We ran DFT-PBEsol on orthorhombic AlNi₂Lu₂ in Immm and found that its calculated energy band gap is 0.00 eV.

When monoclinic GaCd₃In₂Zn₂Sr₂ in C2 is calculated with DFT-PBEsol, the formation enthalpy is -0.30 eV atom⁻¹.

We ran DFT-PBEsol on trigonal SnGe₃C₂ in P3m1 and found that its formation enthalpy is 0.64 eV atom⁻¹.

We ran DFT-HSE06 on RbCl2 in I4/mmm and found that its calculated energy band gap is 3.52 eV.

When In5SnSb3Te in P1 (-1.2% uniaxial strain along [010]) is calculated with DFT-r2SCAN (remark: without LO-TO splitting), the highest optical phonon frequency at Γ is 190 1/cm.

We ran DFT-PBEsol on CsNa2SbO4 in I-42m and found that its K_0 is 39 GPa.

We ran r²SCAN+D3(BJ) on trigonal K₄SeS₃ in P3m1 and found that its V/N is 29.9 Å³/atom.

When trigonal WAlLaO₆ in P312 is calculated with LAK (remark: doubtful: it includes the strain energy of another functional's geometry), the formation enthalpy is -3.16 eV atom⁻¹.

When hexagonal SnGaZr₄N₂ in P6̄m2 is calculated with SCAN+rVV10 (remark: doubtful: it includes the strain energy of another functional's geometry), the formation enthalpy is -1.33 eV atom⁻¹.

Experimentally, unstrained SnCo2Mn (Fm-3m) has a saturation moment per atom of 1.225 μB (polycrystal, 4.2 K, magnetisation at 70 kOe). When L21 SnCo₂Mn (-3% strain applied along the [110] axis) is calculated with DFT-HSE06, the total magnetic moment per atom is 1.86 μB per atom.

When monoclinic Zn₂Cd₂MgPbSe₆ in Cm is calculated with DFT-r2SCAN, the total (electronic + ionic) dielectric constant is 11.4.

When tetragonal AlGaN₂ in P4/nmm (ε_biax = +0.8% in the (001) plane) is calculated with DFT-r2SCAN, the unit-cell parameter a is 2.944 angstrom, the cell parameter along the c axis is 8.230 angstrom, the calculated density is 5.806 g/cm3, the mean nearest-neighbour distance is 2.019 angstrom, the shortest N–neighbor distance in the first coordination shell is 1.983 angstrom and the distance from N to its farthest first-shell neighbor is 2.138 angstrom.

When CsPdO6Br in P312 (on the lattice of CsPdO6I) is calculated with DFT-HSE06, the calculated E_g (direct) is 2.868 eV.

When hexagonal GaInPd₂Ti₂ in P6̄m2 is calculated with PET-OMAD-S (machine-learned potential), the G_Hill is 46.21 GPa, the Hill Young's modulus E_H is 124.8 GPa, the elastic tensor component C11 is 241.0 GPa, the elastic tensor component C12 is 129.9 GPa, the elastic tensor component C13 is 73.45 GPa and the elastic tensor component C33 is 226.7 GPa.

We ran DFT-PBEsol on tetragonal AlGaIn₂As₄ in I4̄ and found that its calculated energy band gap is 0.36 eV.

When Al3Zr (tetragonal, I4/mmm) at ambient pressure is measured, the band gap is 0 eV (a metal, no gap). When cubic Al₃Zr (12 GPa) is calculated with r²SCAN+SOC, the calculated energy band gap is 0.00 eV.

When monoclinic CuCaF₄ in P2₁/c is calculated with DFT-r2SCAN, the total magnetic moment per atom is 0.17 μB per atom.

When Li2RaGeSe4 in I-42m (-0.8% biaxial strain in the (001) plane) is calculated with DFT-HSE06, the unit-cell parameter a is 6.981 angstrom, the cell parameter along the c axis is 8.740 angstrom, the calculated density is 4.900 g/cm3, the mean nearest-neighbour distance is 2.554 angstrom, the shortest Ra–neighbor distance in the first coordination shell is 3.344 angstrom and the distance from Ra to its farthest first-shell neighbor is 3.526 angstrom.

When NaCaAt3 in P63/mmc is calculated with r²SCAN+D3(BJ)-ATM, the hole effective mass m_h* harmonically averaged over directions is 0.834 m0.

We ran DFT-r2SCAN on trigonal HgLiRbF₆ in P312 and found that its N(E) within ~0.2 eV of E_F is 1.110 states/eV per atom.

We ran DFT-HSE06 on monoclinic Sr₂Ba₄Te₃S₃ in Cm and found that its formation energy referenced to the P3̄m1 phases of Ba₂SrS₃ and Ba₂SrTe₃ is 61.25 meV per atom.

We ran AM05 on tetragonal AlGa₂Co₃ in P4/mmm and found that its N(E) within ~0.2 eV of E_F is 0.626 states/eV per atom.

We ran DFT-HSE06 on rhombohedral PtSrF in R3̄m and found that its calculated energy band gap is 0.30 eV.

We ran MS-B86bl on VRh in P4/mmm and found that its calculated energy band gap is 0.00 eV.

In experiments on GaAs0.6P0.4 (alloy, F-43m), the band gap is 1.91 eV (300 K). We ran PBE0 on tetragonal Ga₅P₂As₃ in I4̄m2 and found that its calculated energy band gap is 2.40 eV.

When hexagonal LuCsO₂ in P6₃/mmc (at the lattice parameters of RbLuO₂) is calculated with DFT-PBEsol, the total (electronic + ionic) dielectric constant is 14.9.

When RhCu3 in I4/mmm is calculated with DFT-PBEsol, the phonon-induced electrical resistivity parallel to the basal plane at 300 K is 20.42 uOhm cm, the c-axis electron-phonon resistivity at 300 K is 32.16 uOhm cm, the electron-phonon mass enhancement parameter λ is 0.173 and the average distance an electron travels between collisions at 300 K is 9.350 nm.

We ran DFT-HSE06 on Ti4Zn in I4/mmm (-2.4% biaxial strain in the (100) plane) and found that its lowest optical phonon frequency at Γ (imaginary shown as negative) is 154.9 1/cm.

We ran HSEsol+SOC on orthorhombic BiLi₄Cs₂Sb in Pmm2 and found that its V/N is 31.5 Å³/atom.

Experimentally, unstrained Cu4Ti3 (I4/mmm) has an ordered moment of 0.17 μB (single crystal, for Ti, 5 K, single-crystal neutron diffraction). When tetragonal Cu₄Ti₃ in I4/mmm (-1% strain applied along the [001] axis) is calculated with DFT-r2SCAN, the N(E) within ~0.2 eV of E_F is 0.396 states/eV per atom, the near-E_F spin polarization is -6.21 %, the maximum local spin moment is 0.375 μ_B, the elastic strain energy is 0.584 meV per atom and the tension-positive uniaxial stress is -1.547 GPa.

We ran DFT-HSE06 on Ti3Fe2Ga in P4/mmm and found that its K_0 is 175 GPa.

When Cs2AgF3 in Immm is calculated with vdW-DF3-opt1, the formation enthalpy is -2.19 eV atom⁻¹.